When Al3PAsSb (space group C222) (-1% uniaxial strain along [010]) is calculated with PBEsol (remark: without LO-TO splitting), the highest-frequency Γ mode without LO–TO splitting is 396 cm^-1.
When CdHfF6 (space group Fm-3m) is calculated with PBEsol, the low-frequency dielectric constant is 6.0.
When NiAl (space group Imma) is calculated with PBEsol+DMFT, the calculated energy band gap is 0.00 eV. In the lab, NiAl (CsCl structure, Pm-3m) shows a band gap of 0 eV (metallic, no gap).
When BaAg2VS4 (space group I222) is calculated with PET-OMat-S (machine-learned potential), the cell volume per atom is 24.1 Å^3/atom.
We ran r²SCAN on NbWRuC3 (space group Cm) and found that its mean distance d_avg of the 6 nearest atoms from the Ru site is 2.204 angstrom.
When B3As2Sb (space group Imm2) (-1.2% biaxial strain in the (010) plane) is calculated with PBEsol, the calculated lowest direct bandgap is 1.124 eV.
We ran TPSS on InAlMo2O8 (space group P-3m1) and found that its cell volume per atom is 16.6 Å^3/atom.
When Zr3TiSe8 (space group R-3m) is calculated with rVV10, the lowest optical-branch frequency at the BZ center (negative for an imaginary mode) is -67.99 cm^-1.
When Au2CrO2 (space group P-3m1) (-0.5% biaxial strain in the (0001) plane) is calculated with MS-PBEl (remark: doubtful), the average DOS within approximately ±0.2 eV of the Fermi level is 0.374 states/eV per atom.
We ran PBEsol on MgV2O6 (space group C2/m) (-3.6% uniaxial strain along [100]) (remark: doubtful: a label or description may not fit the structure that was computed) and found that its E_strain is 1.530 meV/atom and its uniaxial normal stress (compression negative) is -1.086 GPa.
When Ga3AlAs2Sb2 (space group Pmm2) (+0.8% biaxial strain in the (100) plane) is calculated with HSE06, the first-shell Al bond distance (max.) is 2.645 angstrom and the strain along the (100) plane normal is -0.406 %.
We ran HSE06 on SrAsH (space group P2_1/m) (+1.6% biaxial strain in the (010) plane, other dimensions held) and found that its calculated energy band gap is 1.28 eV.
When HgSiTe (space group Pmn2_1) is calculated with r²SCAN, the enthalpy of formation is 0.20 eV atom⁻¹.
When CaScGa (space group P6_3/mmc) is calculated with N12, the enthalpy of formation is -0.33 eV atom⁻¹.
We ran r²SCAN+SOC on antiperovskite Co4N (-1.5% biaxial strain in the (111) plane) and found that its average DOS within approximately ±0.2 eV of the Fermi level is 0.841 states/eV per atom, its max. atomic spin moment m_s is 2.080 Bohr magnetons and its highest atom-resolved orbital moment m_L in absolute value is 0.077 Bohr magnetons. As measured, Co4N (Pm-3m) has an ordered moment of 1.75 μB (film, for Co, 17 K, polarised neutron reflectivity at 0.5 T).
We ran PBEsol on CaAuSb (space group P6_3mc) (-2.4% uniaxial strain along [1-100]) (remark: without LO-TO splitting) and found that its highest-frequency Γ mode without LO–TO splitting is 218 cm^-1.
When Ga5In2As4Sb3 (space group R3m) is calculated with LDA, the cell volume per atom is 26.2 Å^3/atom.
We ran SevenNet-l3i5 (machine-learned potential) on ScNaO2 (space group R-3m) and found that its enthalpy of formation is -2.61 eV atom⁻¹.
We ran HISS+SOC on NbBSe (space group R-3m) (-0.75% uniaxial strain along [1-100]) and found that its average DOS within approximately ±0.2 eV of the Fermi level is 0.166 states/eV per atom.
When Ag2Co5 (space group I4/mmm) is calculated with r²SCAN (remark: doubtful: it relaxed to a cell whose proportions differ from the given one's by over 8%), the lowest optical-branch frequency at the BZ center (negative for an imaginary mode) is 79.23 cm^-1.
When ordered Sn0.4Si0.6 (space group R3m) is calculated with PBEsol, the lowest optical-branch frequency at the BZ center (negative for an imaginary mode) is 40.81 cm^-1, the mean κ_lat (T = 300 K) is 34.30 W m⁻¹ K⁻¹, the κ_L (⊥ c, 300 K) is 38.54 W m⁻¹ K⁻¹, the lattice thermal conductivity in the c direction at 300 K is 25.83 W m⁻¹ K⁻¹ and the isotopically pure lattice thermal conductivity κ_pure at 300 K, averaged over x, y and z is 38.41 W m⁻¹ K⁻¹.
When Mo3Se4Te2 (space group P-3m1) is calculated with vdW-DF2, the calculated energy band gap is 0.00 eV.
When Cd3Al3Bi3SeS2 (space group Cm) is calculated with r²SCAN, the cell volume per atom is 29.2 Å^3/atom.
When In3AlAs3Bi (space group R3m) is calculated with HISS, the cell volume per atom is 28.7 Å^3/atom.